HSE06 gives the Y₂NiZn (110) surface (Fm-3m, #225) (9.7 Å film) a calculated VBM–CBM gap of 0.00 eV.
r²SCAN gives the point defect Fᵢ⁰ in KBa₂O₆I (R-3, #148) (30-atom cell, from the pure elements) an energy of formation of -0.51 eV.
PBEsol gives Te substituting for Zn in Zn2PN3 (Cm) (1 in 12) (remark: doubtful: it relaxed to a cell whose proportions differ from the given one's by over 8%) a calculated max. energy gap near E_F of 1.430 eV and a calculated ε(lowest unoccupied) − ε(highest occupied) of 1.430 eV. In the lab, undoped Zn2PN3 (Cmc21) shows a band gap of 3.7 eV (powder, diffuse reflectance).
r²SCAN predicts that the point defect P_N in AgH₃NBr (P2₁/m, #11) (1 in 12) has a lattice constant a of 4.222 Å, a b lattice parameter of 5.930 Å, a unit-cell parameter c of 6.951 Å, a doped-site bond distance d_avg, averaged over the 3 nearest neighbours of 1.407 Å and a relative change in volume per atom of 2.181 %.
r²SCAN+D3(BJ) predicts that a two-dimensional (2D) nanosheet of β-InSe (1 layer) has an ionization potential of 6.24 eV.
r²SCAN gives the (010) surface of BaZn2Sb2 (Pnma) (4.5 Å film) an E_surf of 0.50 J m-2.
r²SCAN predicts that the point defect Ir_Co in TaCoCuAl (P4mm, #99) (1 in 8) has an energy of substitution of -1.02 eV.
SevenNet-l3i5 (machine-learned potential) gives the point defect F_O (site 3 of 6) in CuI₂O₆ (P2₁, #4) (1 in 24) an energy of substitution of -1.29 eV.
PBEsol predicts that the point defect Vac_Pd⁰ (site 6 of 7) in Pd₁₄ZnAs (Amm2, #38) (32-atom cell, from the pure elements) has an energy of formation of 1.04 eV.
M08-HX predicts that the point defect Mn_Cu in delafossite CuGaO₂ (7.69% Mn) (remark: doubtful) has a calculated max. energy gap near E_F of 3.527 eV. Experiment gives undoped CuGaO2 (R-3m) a band gap of 2.55 eV (powder, optical absorption).
HSE06 gives the (110) surface of Ta2MnFe (P4/mmm) (4.3 Å film) a density of states within about 0.2 eV of the Fermi energy of 0.549 states/eV per atom, an electron spin polarization in an energy window around E_F of -21.90 % and a maximum spin magnetic moment on a single atom of 3.440 Bohr magnetons.
PET-OMAD-S (machine-learned potential) gives Ba2SrSnTe4 (Amm2) an arithmetic mean of the Voigt and Reuss shear moduli of 15.99 GPa, an E_Hill of 40.78 GPa, an ω_max(Γ) of the simulation cell of 135.3 cm^-1, an energy of mixing ΔE_mix (reference states: Ba₃SnTe₄ and Sr₃SnTe₄, both in space group Pmm2) of 11.31 meV/atom, a ν_H of 0.275 and a longitudinal wave velocity of the polycrystalline aggregate of 3.101 km/s.
PBEsol gives a two-dimensional (2D) nanosheet of Sn₃Te₂S₄ an ionization potential of 5.91 eV.
HSE12s predicts that Ba4Sn3Ge9 (Cm) has a density of states within about 0.4 eV of the Fermi energy of 0.368 states/eV per atom.
PBEsol predicts that the chalcopyrite ZnGeN₂ (110) surface (8.0 Å film) has a CBM depth below vacuum of 4.54 eV.
r²SCAN predicts that the point defect Mg_Sc (site 1 of 2) in Sc₈CuC₄ (P-1, #2) (1 in 16) has a lattice constant a of 3.369 Å, a b lattice parameter of 8.222 Å, a unit-cell parameter c of 8.237 Å, a doped-site bond distance d_avg, averaged over the 3 nearest neighbours of 2.258 Å and a relative change in volume per atom of -0.648 %.
HSE06 gives ordered MgHf₀.₅Zr₁.₅In (Fmmm, #69) a calculated VBM–CBM gap of 0.00 eV.
r²SCAN predicts that the Hf₂ZrNi (110) surface (P4/mmm, #123) (6.7 Å film) has a density of states within about 0.2 eV of the Fermi energy of 1.125 states/eV per atom.
PET-OMat-S (machine-learned potential) predicts that the LiAuC₂ (11-20) surface (P-6m2, #187) (5.6 Å film) has an E_surf of 0.21 J m-2.
BEEF-vdW predicts that the NbMo₅ (010) surface (C2/m, #12) (6.7 Å film) (remark: doubtful) has a density of states within about 0.2 eV of the Fermi energy of 1.010 states/eV per atom.
r²SCAN+SOC gives ZrPd₂Au (I4/mmm, #139) (remark: doubtful: it includes the strain energy of another functional's geometry) an E_f of -0.77 eV/atom.
HSE06 predicts that Cs₂AgCoI₅Cl (Cm, #8) has an average Cl nearest-neighbor distance of 2.281 Å and an average I nearest-neighbor distance of 2.644 Å.
PBEsol predicts that the point defect Cd_In (site 1 of 2) in Mg₁₂AuIn₃ (P4/mmm, #123) (1 in 6) (remark: doubtful) has a density of states within about 0.4 eV of the Fermi energy of 0.431 states/eV per atom.
r²SCAN predicts that a neutral B vacancy (next to 2 N and 2 P) in B5N4P (Imm2) (70-atom cell, from the pure elements) has an energy of formation of -0.74 eV.